## TiTa3Si2 in Fmm2
PET-OMat-S (machine-learned potential) results
lowest q = 0 optical phonon frequency ν_opt (minus sign if imaginary): 105.9 1/cm

## intermetallic TiAg in No. 51
HSE06 results
cell volume per atom: 17.4 Å³ per atom
experiment: TiAg (P4/mmm): volume = 17.17 Å³/atom (diffraction)

## Ti2WGe2Si4 in C222
r2SCAN+SOC results
average DOS within approximately ±0.2 eV of the Fermi level: 0.270 states/eV per atom

## InNbO4 in Cmcm
PBEsol results
Debye temperature Θ_D from the average sound velocity: 350.5 K

## lanthanum yttrium tungsten nitride LaYW2N6 in No. 38
PBEsol results
heat of formation: -1.04 eV/atom

## intermetallic Sr4Zn in No. 139
LDA results
remark: doubtful: it includes the strain energy of another functional's geometry
heat of formation: -0.05 eV/atom

## Sc2O3 (scandium oxide) in No. 12
PBEsol results
lowest q = 0 optical phonon frequency ν_opt (minus sign if imaginary): 99.90 1/cm

## YZnNiGe2 in I-4m2
PBEsol results
remark: without LO-TO splitting
highest optical phonon frequency at Γ: 267 1/cm

## MgZnPb2As4 in I-4, +2.4% uniaxial strain along [100], other dimensions held
PET-OMat-S (machine-learned potential) results
strain energy: 2.979 meV/atom
uniaxial normal stress (compression negative): 1.346 GPa

## strontium calcium phosphide SrCa2P2 in No. 164
DD-RSH-CAM results
calculated VBM–CBM gap: 2.57 eV

## intermetallic HfZr4Cu in No. 123, constrained to the HfZr4Ag lattice
PBEsol results
lowest q = 0 optical phonon frequency ν_opt (minus sign if imaginary): 54.24 1/cm

## cesium calcium sulfide Cs2CaS2 in No. 72
r2SCAN+D3(BJ)-ATM results
heat of formation: -1.74 eV/atom

## LaBrClI in No. 6, +3.38% shear deformation between [100] and [010]
r²SCAN results
strain energy: 2.440 meV/atom
τ: 0.714 GPa

## barium copper silver oxide Ba2Cu3AgO4 in No. 12, -1% uniaxial strain parallel to [010]
r²SCAN results
strain energy: 0.439 meV/atom
uniaxial normal stress (compression negative): -0.833 GPa

## MgNi2In in P4/mmm
r²SCAN results
ρ(300 K): 7.7 uOhm cm

## intermetallic Ti2MnVPt4 in No. 65
PBEsol results
remark: doubtful
heat of formation: -0.72 eV/atom

## europium iron germanide EuFeGe3 in No. 107
SevenNet-l3i5 (machine-learned potential) results
remark: without LO-TO splitting
highest optical phonon frequency at Γ: 274 1/cm

## LiCuGa2Se2S2 in C2, +1.2% biaxial strain in the (010) plane
DD-RSH-CAM results
calculated VBM–CBM gap: 3.10 eV

## K3F2Br in No. 71
LDA results
cell volume per atom: 23.1 Å³ per atom

## ZnO (zinc oxide) in No. 156
HSE06 results
cell parameter a: 3.238 Å
c: 13.14 Å
ρ: 5.661 g cm⁻³
⟨d_NN⟩: 1.978 Å
shortest Zn nearest-neighbour distance: 1.977 Å
largest Zn–ligand distance in the first coordination shell: 1.984 Å
experiment: ZnO (P63mc): density = 5.61 g/cm³ (theoretical density)

## strontium cadmium copper oxide SrCdCu4O6 in No. 25, +2.4% biaxial strain parallel to (001)
r²SCAN results
average DOS within approximately ±0.4 eV of the Fermi level: 0.302 states/eV per atom
strain energy: 10.97 meV/atom
average in-plane normal stress (+ tensile, − compressive): 5.942 GPa

## intermetallic CaCuSn in No. 129
LDA results
cell volume per atom: 21.8 Å³ per atom

## Ga3In2S2 in R-3m
vdW-DF3-opt1 results
average DOS within approximately ±0.2 eV of the Fermi level: 0.333 states/eV per atom

## intermetallic Ag4InSn in No. 38
SevenNet-0 (machine-learned potential) results
cell volume per atom: 20.1 Å³ per atom